Calculated properties

When HgK2SiS3Se [Cm] is calculated with PBEsol+D3, the heat of formation is -0.9 eV atom⁻¹.
We ran r2SCAN+D3(BJ) on InS3 [P1] and found that its heat of formation is -0.4 eV atom⁻¹.
When tau-manganese aluminum [P4/mmm] (-0.8% isotropic strain within the (110) plane) is calculated with SevenNet-l3i5 (machine-learned potential), the energy relative to the unstrained structure is 0.950 meV per atom and the avg. in-plane stress (+ = tension) is -1.457 GPa.
When MnCuAs [P4/nmm] (-2% isotropic strain within the (001) plane) is calculated with r2SCAN (remark: not the ground state; doubtful: it relaxed to a cell whose proportions differ from the given one's by over 8%), the lowest zone-center optical phonon frequency (negative if imaginary) is 67.35 cm⁻¹.
When CuMgKS2 [P2/c] (P = 1.5 GPa) is calculated with HISS, the theoretical direct band gap is 4.109 eV.
When NaH2N [Pmmn] is calculated with r2SCAN, the volume is 9 Å³ per atom. In experiments on NaH2N (Fddd), the volume is 11.79 Å³/atom (diffraction).
When Sn2RbCsO3 [R-3m] (P = 1.5 GPa) is calculated with PBEsol (remark: doubtful: two programs disagree under PBEsol), the long-wavelength refractive index n_∞ averaged over polarisation directions is 2.310.
We ran r2SCAN on YZnGa3 [I4mm] and found that its volume is 18 Å³ per atom.
When Pb2TlKBr6 [R3] (same cell size and shape as KTlSn2Br6) is calculated with PBEsol, the lowest zone-center optical phonon frequency (negative if imaginary) is 28.90 cm⁻¹.
When InGa2B2Sb5 [R3m] (at 1.5 GPa) is calculated with HSE06, the volume is 25 Å³ per atom.
When ordered Zr2Ge0.5Si0.5 [I422] is calculated with MACE-MPA-0 (machine-learned potential), the lowest zone-center optical phonon frequency (negative if imaginary) is 100.7 cm⁻¹.
When SnZr3S8 [C2/m] is calculated with r2SCAN+D3(BJ) (remark: without LO-TO splitting), the highest Γ-point phonon frequency is 356 cm⁻¹.
When RbC2N2Br [C2/m] (-2.25% biaxial strain in the (001) plane) is calculated with DSH, the theoretical direct band gap is 9.422 eV.
When Pb2CuAs3 [Cc] (-1.5% isotropic strain within the (010) plane) is calculated with r2SCAN+SOC, the density of states within about 0.4 eV of the Fermi energy is 0.209 states/eV per atom.
When indium(I) chloride [Cmcm] is calculated with PBEsol, the volume is 28 Å³ per atom. Experimentally, InCl (P213) has a volume of 29.56 Å³/atom (diffraction).
We ran PET-OMAD-S (machine-learned potential) on Ag3VTe4 [P-43m] and found that its Voigt-Reuss-Hill Poisson ratio ν_VRH is 0.362, its longitudinal sound speed in the polycrystalline material is 1.850 km/s, its isotropic aggregate V_S is 0.861 km/s and its θ_D from the mean sound velocity is 90.94 K.
We ran r2SCAN on Al2GaB2N5 [R3m] (-1.5% isotropic strain within the (0001) plane) and found that its energy relative to the unstrained structure is 7.432 meV per atom and its avg. in-plane stress (+ = tension) is -8.761 GPa.
We ran HSE06 on LaBrClI [Pm] and found that its theoretical band gap is 3.9 eV.
We ran MACE-MPA-0 (machine-learned potential) on Sn6Cu3NiCo2 [R-3] and found that its VRH shear modulus G is 36.30 GPa, its Young's modulus (Voigt–Reuss–Hill average) is 96.10 GPa, its largest normal-mode wavenumber at the simulation cell's Brillouin-zone center is 212.3 cm⁻¹, its energy relative to the composition-weighted average of NiCuSn2 and CoCuSn2 in their P-3m1 forms is -3.007 meV per atom, its Voigt-Reuss-Hill Poisson ratio ν_VRH is 0.324 and its longitudinal sound speed in the polycrystalline material is 4.112 km/s.
When ScRbC2S5O [P1] is calculated with r2SCAN, the volume is 22 Å³ per atom.
We ran HSE06 on MoW2Ta [Imm2] and found that its density of states within about 0.2 eV of the Fermi energy is 0.298 states/eV per atom and its average Fermi velocity is 8.864 10⁵ m/s.
We ran rVV10 on KrCl2 [P42/mnm] and found that its volume is 41 Å³ per atom.
When Au2BaSiS3Se [P1] is calculated with r2SCAN, the volume is 26 Å³ per atom.
When BiSbAlS4I [Cm] is calculated with SevenNet-l3i5+D3(BJ) (machine-learned potential), the bulk modulus K is 29 GPa.